Q: What does MACE-MPA-0 (machine-learned potential) give for the neutral sulfur vacancy (V_S) in ZnCdSSe (R3m, #160) (28-atom simulation cell, with respect to the elemental phases)?
A: The energy of formation is 2.4 eV.

Task: estimate the PET-OMat-S (machine-learned potential) result for a (0001)-oriented surface of C40 CrSi2 (6.4 Å slab).
Answer: surface energy per unit area 1.7 J m-2

Task: estimate the DFT-PBEsol result for SnGeSi4O12 (C2).
Answer: effective mass of electrons 0.74 m_0

Q: What does r²SCAN+D3(BJ) give for a 2D sheet of SnNbS3Se (Cm, #8) (1-layer)?
A: The cleaving energy is 0.3 J m-2.

Task: estimate the DFT-r2SCAN result for a (11-20)-oriented surface of wurtzite MgTe (6.8 Å slab).
Answer: mean nearest-neighbour distance 2.739 Å, vertical distance between the film's topmost and bottommost nuclei 4.878 Å and shortest interatomic distance d_min 2.715 Å

Task: estimate the DFT-PBE result for the neutral tellurium vacancy (V_Te) (next to 3 Ga) in Ge2SbGaTe5 (P3m1, #156) (simulation box of 36 atoms).
Answer: density of states within about 0.4 eV of the Fermi energy 0.312 states/eV per atom

Task: estimate the WC result for arsenic-site lead (Pb_As) in platinum cadmium arsenide (Pt5CdAs) (P4/mmm, #123) (1 of 4 replaced) (remark: doubtful: it includes the strain energy of another functional's geometry).
Answer: energy of substitution 1.9 eV

Task: estimate the AM05 result for a 2D sheet of cobalt nickel bromide (CoNiBr4) (C2/m, #12) (1-layer).
Answer: maximum local spin moment 2.418 Bohr magnetons

Q: What does PET-OMat-S (machine-learned potential) give for RbGeCl3 (P21/m, #11)?
A: The cell volume per atom is 34 Å³ per atom.
Measurements on it find a volume of 30.86 Å³/atom (diffraction).

Q: What does DFT-PBE give for a (110)-oriented surface of tetrataenite (FeNi) (8.9 Å slab)?
A: The electron work function is 4.6 eV.

Task: estimate the revTPSS result for GaB2As3 (P3m1, #156).
Answer: density of states within about 0.4 eV of the Fermi energy 0.088 states/eV per atom

Task: estimate the MACE-MPA-0 (machine-learned potential) result for scandium indium nitride (Sc2InN3) (Pmmm, #47).
Answer: formation energy -1.2 eV atom⁻¹